DFT results

Task: estimate the WC result for B1 NbC.
Answer: electronic DOS in a window of about ±0.2 eV centered on the Fermi energy 0.363 states/eV per atom, mean Fermi velocity ⟨v$_{F}$⟩ 8.156 10⁵ m/s, G$_{VRH}$ 211.4 GPa, polycrystalline Young's modulus (Hill) 519.1 GPa, second-order elastic constant C$_{11}$ 701.0 GPa and second-order elastic constant C$_{12}$ 126.3 GPa
As measured, it has a shear modulus of 188 GPa (B1, 300 K), a Young's modulus of 429 GPa (polycrystal, 300 K, nanoindentation), a C11 of 620 GPa (rock salt, single crystal) and a C12 of 200 GPa (rock salt, single crystal).

Q: What does revPBE give for MnTiCa$_{2}$O$_{6}$ (P4/mmm) (remark: not the ground state; doubtful)?
A: The electronic DOS in a window of about ±0.2 eV centered on the Fermi energy is 0.051 states/eV per atom and the electron spin polarization in an energy window around E$_{F}$ is 97.87 %.

Q: What does DFT-PBEsol give for Zr$_{2}$NbTaSi$_{4}$ (Pmmm) (at 2.5 GPa)?
A: The electronic DOS in a window of about ±0.2 eV centered on the Fermi energy is 0.456 states/eV per atom.

Task: estimate the rev-vdW-DF2 result for GaBP$_{2}$ (P$\bar{3}$m1).
Answer: electronic DOS in a window of about ±0.2 eV centered on the Fermi energy 0.309 states/eV per atom

Q: What does DFT-PBEsol give for MoWSi$_{2}$C$_{4}$ (P3m1) (-1% biaxial strain in the (0001) plane)?
A: The electronic DOS in a window of about ±0.2 eV centered on the Fermi energy is 0.412 states/eV per atom, the energy relative to the unstrained structure is 3.609 meV/atom and the average in-plane stress (σ$_{xx}$ + σ$_{yy}$)/2 (tensile > 0) is -4.456 GPa.

Q: What does DFT-PBEsol give for MgBaAsCl (P4/nmm)?
A: The electronic DOS in a window of about ±0.2 eV centered on the Fermi energy is 0.177 states/eV per atom.

Q: What does DFT (LDA) give for LaZn3PAs2 (P-6m2) (on the lattice of YZn3PAs2) (remark: doubtful)?
A: The electronic DOS in a window of about ±0.2 eV centered on the Fermi energy is 0.020 states/eV per atom.

Task: estimate the DFT-PBEsol result for NbZrPb$_{2}$O$_{6}$ (P4/mmm) (+2.4% uniaxial strain along [100], other dimensions held).
Answer: electronic DOS in a window of about ±0.2 eV centered on the Fermi energy 0.413 states/eV per atom, energy relative to the unstrained structure 5.024 meV/atom and uniaxial stress (tension positive) 5.326 GPa

Q: What does DFT-PBEsol give for CoFeB$_{2}$ (Pmn2$_{1}$) (-3% uniaxial strain along [010])?
A: The electronic DOS in a window of about ±0.2 eV centered on the Fermi energy is 0.686 states/eV per atom, the electron spin polarization in an energy window around E$_{F}$ is -77.26 %, the largest local magnetic moment (spin contribution) is 1.034 μ_B and the uniaxial stress (tension positive) is -8.048 GPa.

Q: What does DFT-PBEsol give for ZrN (P6$_{3}$/mmc)?
A: The electronic DOS in a window of about ±0.2 eV centered on the Fermi energy is 0.264 states/eV per atom.

Q: What does rSCAN give for Heusler SnMnNi$_{2}$ (-0.8% biaxial strain in the (111) plane)?
A: The electronic DOS in a window of about ±0.2 eV centered on the Fermi energy is 0.498 states/eV per atom, the mean Fermi velocity ⟨v$_{F}$⟩ is 5.703 10⁵ m/s, the electron spin polarization in an energy window around E$_{F}$ is -22.76 % and the largest local magnetic moment (spin contribution) is 3.814 μ_B.

Task: estimate the DFT-r2SCAN result for RuMoN$_{2}$ (P6$_{3}$/mmc).
Answer: electronic DOS in a window of about ±0.2 eV centered on the Fermi energy 0.775 states/eV per atom

Task: estimate the DFT-PBE result for ZrHf$_{3}$C$_{2}$N$_{2}$ (Pm) (+1% uniaxial strain along [001]).
Answer: electronic DOS in a window of about ±0.2 eV centered on the Fermi energy 0.252 states/eV per atom

Task: estimate the TPSS result for GaCsOS (Pmm2) (on the lattice of CsGaOSe).
Answer: electronic DOS in a window of about ±0.2 eV centered on the Fermi energy 0.045 states/eV per atom

Q: What does DFT-PBE give for OsV$_{6}$Ge (Pm$\bar{3}$)?
A: The electronic DOS in a window of about ±0.2 eV centered on the Fermi energy is 0.865 states/eV per atom.

Q: What does DFT (LDA) give for B2 RuSi (remark: doubtful)?
A: The electronic DOS in a window of about ±0.2 eV centered on the Fermi energy is 0.128 states/eV per atom.

Q: What does DFT-PBEsol give for NiAgO$_{2}$ (P$\bar{4}$m2)?
A: The electronic DOS in a window of about ±0.2 eV centered on the Fermi energy is 0.674 states/eV per atom.

Q: What does DFT-r2SCAN give for CoAuCuIn (F-43m)?
A: The electronic DOS in a window of about ±0.2 eV centered on the Fermi energy is 0.443 states/eV per atom, the mean Fermi velocity ⟨v$_{F}$⟩ is 7.053 10⁵ m/s, the electron spin polarization in an energy window around E$_{F}$ is -41.96 % and the largest local magnetic moment (spin contribution) is 1.725 μ_B.

Task: estimate the r²SCAN+rVV10 result for Nb$_{3}$N$_{2}$ (R$\bar{3}$m) (on the lattice of Hf3N2).
Answer: electronic DOS in a window of about ±0.2 eV centered on the Fermi energy 0.481 states/eV per atom

Task: estimate the revPBE result for HfZrCN (Cm).
Answer: electronic DOS in a window of about ±0.2 eV centered on the Fermi energy 0.242 states/eV per atom

Task: estimate the DFT (LDA) result for face-centered cubic Pt.
Answer: electronic DOS in a window of about ±0.2 eV centered on the Fermi energy 1.775 states/eV per atom and mean Fermi velocity ⟨v$_{F}$⟩ 4.347 10⁵ m/s

Q: What does DFT-PBE give for V$_{2}$Nb$_{2}$CN$_{3}$ (Imm2) (+3% uniaxial strain along [001])?
A: The electronic DOS in a window of about ±0.2 eV centered on the Fermi energy is 0.499 states/eV per atom.

Task: estimate the WC result for ZrP (Fm-3m) (at 7.5 GPa).
Answer: electronic DOS in a window of about ±0.2 eV centered on the Fermi energy 0.442 states/eV per atom and mean Fermi velocity ⟨v$_{F}$⟩ 8.076 10⁵ m/s

Task: estimate the revPBE+D3(BJ) result for GeSb$_{2}$Se$_{4}$ (R$\bar{3}$m) (+1.5% biaxial strain in the (0001) plane).
Answer: electronic DOS in a window of about ±0.2 eV centered on the Fermi energy 0.316 states/eV per atom

Q: What does revTPSS give for VCaSrO$_{4}$ (I4mm)?
A: The electronic DOS in a window of about ±0.2 eV centered on the Fermi energy is 0.300 states/eV per atom, the electron spin polarization in an energy window around E$_{F}$ is 83.92 % and the largest local magnetic moment (spin contribution) is 0.773 μ_B.

Task: estimate the WC result for MoW2NbC4 (Pmm2) (on the lattice of CrW2NbC4).
Answer: electronic DOS in a window of about ±0.2 eV centered on the Fermi energy 0.347 states/eV per atom

Task: estimate the DFT (LDA) result for WC-type MoN (P$\bar{6}$m2).
Answer: electronic DOS in a window of about ±0.2 eV centered on the Fermi energy 0.517 states/eV per atom, mean Fermi velocity ⟨v$_{F}$⟩ 6.524 10⁵ m/s and energy difference ΔE with respect to the P63/mmc phase 93.49 meV/atom

Task: estimate the r²SCAN+rVV10 result for GaAlSe$_{2}$Te (R3m) (on the lattice of ScGaSe2Te).
Answer: electronic DOS in a window of about ±0.2 eV centered on the Fermi energy 0.233 states/eV per atom

Q: What does DFT-PBE give for SnTiS$_{4}$ (C2/m) (remark: doubtful)?
A: The electronic DOS in a window of about ±0.2 eV centered on the Fermi energy is 0.167 states/eV per atom.

Task: estimate the DFT-PBE result for MoW$_{2}$Nb (P4mm).
Answer: electronic DOS in a window of about ±0.2 eV centered on the Fermi energy 0.451 states/eV per atom and mean Fermi velocity ⟨v$_{F}$⟩ 7.401 10⁵ m/s

Task: estimate the DFT-r2SCAN result for TaHfC$_{2}$ (R$\bar{3}$m).
Answer: electronic DOS in a window of about ±0.2 eV centered on the Fermi energy 0.262 states/eV per atom and mean Fermi velocity ⟨v$_{F}$⟩ 7.920 10⁵ m/s

Q: What does vdW-DF give for TiHfC (R3m)?
A: The electronic DOS in a window of about ±0.2 eV centered on the Fermi energy is 0.626 states/eV per atom and the mean Fermi velocity ⟨v$_{F}$⟩ is 3.085 10⁵ m/s.